Calculated properties

At the r2SCAN level, AgAlSe2 [R3m] shows a mean density of states in a window of roughly ±0.2 eV centred on EF of 0.087 states/eV per atom.

At the r²SCAN+D3(BJ) level, rhombohedral NbS₂H [#160] shows a me* of 0.72 m₀.

At the HSE06+D3(BJ) level, triclinic C₂H₂BClF₃N [#2] (P = 0.5 GPa) shows a calculated minimum direct band gap of 6.395 eV.

At the r2SCAN level, tetragonal Ni₄Ag₅ [#139] shows a volumetric mass density of 9.939 g/cm³, a mean nearest-neighbour (NN) spacing of 2.520 angstrom, an a-axis lattice constant of 8.201 angstrom, a lattice constant c of 3.846 angstrom and an average Ag-site bond length (12 nearest neighbors) of 2.778 angstrom.

At the r2SCAN level, half-Heusler TiNiGe [F-43m] (+1.6% uniaxial strain along [111]) shows a me* of 0.95 m₀.

According to EAM (force field), orthorhombic Ag₃PtCu₂Al₁₀ [#38] has a mean atomic volume of 15.9 Å^3/atom.

According to MACE-MPA-0 (machine-learned potential), AlGa [Amm2] has a formation enthalpy of 0.04 eV per atom.

At the r2SCAN level, triclinic Co₉AgCu₂ [#2] (ordered P1̄ structure with 67% unlike-atom pairs) shows a calculated VBM–CBM gap of 0.00 eV.

According to r2SCAN, rhombohedral BaPd₂Ga [#166] (biaxial ε∥ = -0.5%, (0001) plane) has an a-axis lattice constant of 4.399 angstrom, a volumetric mass density of 7.413 g/cm³, a mean nearest-neighbour (NN) spacing of 2.772 angstrom, a maximum distance from Ba to its first-shell neighbors of 3.785 angstrom and an out-of-plane strain ε⊥ for the (0001) orientation of 0.378 %.

At the HSE06+D3(BJ) level, tetragonal I (elemental iodine) [#139] (P = 2 GPa) shows a mean atomic volume of 32.1 Å^3/atom. Experiment gives I (Cmce) at ambient pressure a volume of 41.15 Å³/atom (100 K, diffraction).

According to HSE06, CaSnC2O6 [R-3] (+1.5% biaxial strain in the (0001) plane) has a calculated minimum direct band gap of 4.946 eV, an energy relative to the unstrained structure of 1.813 meV per atom and an average in-plane stress (tensile positive) of 1.629 GPa.

At the optB86b-vdW level, rocksalt strontium monoxide [#225] (biaxial ε∥ = +2%, (110) plane) shows a harmonic average of the effective mass of holes over crystal directions of 0.913 m₀.